SnSSe (P6_3mc) (+0.8% (0001) biaxial strain) was studied in LDA, where its average volume per atom equals 23.1 Å³/atom.
galena (lead sulfide) (Fm-3m) (at 3 GPa) was studied in PET-OMAD-S (machine-learned potential), where its average volume per atom equals 24.5 Å³/atom. Experimentally, PbS (Fm-3m) at ambient pressure has a volume of 25.86 Å³/atom (120 K, diffraction).
Within BKS (force field), rutile-type silica (uniaxially strained by -3.6% along [110]) is found to have an average volume per atom of 7.5 Å³/atom. When unstrained SiO2 (P42/mnm) is measured, the volume is 7.77 Å³/atom (diffraction).
Within rigid-ion Morse (force field), MgZnO2 (Cm) (-2.4% uniaxial strain along [010]) is found to have an average volume per atom of 11.8 Å³/atom.